Computed values

PET-MAD-S 1.6 (machine-learned potential) predicts that HfAuIn (space group F-43m) has a longitudinal wave velocity of the polycrystalline aggregate of 3.741 km s⁻¹, a S-wave velocity of the polycrystalline material of 1.819 km s⁻¹ and a Debye temperature derived from elastic moduli of 216.9 K.
PET-MAD-S 1.6 (machine-learned potential) gives FeSi-type PdAl a mean atomic volume of 14.4 Å3/atom.
HSEsol predicts that Ca1 Ga1 Zn1 (space group P6$_{3}$/mmc) has a bulk modulus K of 49 GPa.
DFT-PBEsol gives Mg1 Te6 Zn5 (space group P3m1) (+1.6% biaxial strain in the (10-10) plane) a strain energy E$_{s}$ of 3.864 meV per atom and an average in-plane stress (tensile positive) of 1.327 GPa.
DFT-PBEsol gives Zr2W3Al (space group R-3m) a lowest zone-centre optic mode frequency (negative when imaginary) of 111.9 1/cm, a phonon-induced electrical resistivity parallel to the basal plane at 300 K of 24.04 μΩ cm, a ρ$_{c}$ (phonon-limited, 300 K) of 33.89 μΩ cm, an electron-phonon coupling strength λ of 0.530 and an electron mean free path at 300 K of 3.881 nm.
rVV10 predicts that As1 F1 O1 (space group P$\bar{1}$) (at 8 GPa) has a mean atomic volume of 12.6 Å3/atom.
vdW-DF-cx predicts that La1 Pd1 Si1 (space group P$\bar{6}$m2) (-2.4% uniaxial strain along [1-100]) (remark: doubtful: it relaxed to a cell whose proportions differ from the given one's by over 8%) has a DOS near E$_{F}$ (about ±0.2 eV) of 0.836 states/eV per atom, a Fermi velocity averaged over the Fermi surface of 3.401 10⁵ m/s, a strain energy E$_{s}$ of 2.128 meV per atom and a uniaxial stress (+ tensile, − compressive) of -1.057 GPa.
TASK predicts that germanium dioxide (GeO$_{2}$) (space group Ima2) (+2% uniaxial strain along [100], other dimensions held) has a calculated minimum direct band gap of 5.658 eV. Experimentally, unstrained GeO2 (rutile, P42/mnm) has a band gap of 4.68 eV (10 K, optical absorption).
DFT (r2SCAN) gives La2 O1 Te2 (space group Ibam) a formation energy of -2.55 eV per atom.
GFN1-xTB (tight binding) predicts that wurtzite gallium nitride (space group P6$_{3}$mc) (-1% biaxial strain in the (10-10) plane) has a mean atomic volume of 12.8 Å3/atom. Experimentally, unstrained GaN (P63mc) has a volume of 11.52 Å³/atom (diffraction).
MGGAC gives Al3 As1 In2 P4 (space group R3m) an average electron effective mass of 0.36 mₑ.
PET-MAD-S 1.6 (machine-learned potential) gives Mg2HgZnTe4 (space group P-4m2) (remark: without LO-TO splitting) a highest-frequency Γ mode without LO–TO splitting of 292 1/cm.